Calculations on zinc blende AlSb (-2.4% biaxial strain in the (001) plane) with PET-MAD-S 1.6 (machine-learned potential) yield an atomic volume of 28.8 A^3/atom. Experimentally, unstrained AlSb (F-43m) has a volume of 28.86 Å³/atom (diffraction).
With PET-OMat-S (machine-learned potential), we obtain for RbScTe2 in #166 an atomic volume of 34.8 A^3/atom.
With PET-OMAD-S (machine-learned potential), we obtain for Ag3Ru3W2 in #38 an atomic volume of 15.0 A^3/atom.
Calculations on HgPdTi4 in #123 with hybrid DFT (HSE06) yield an atomic volume of 16.9 A^3/atom.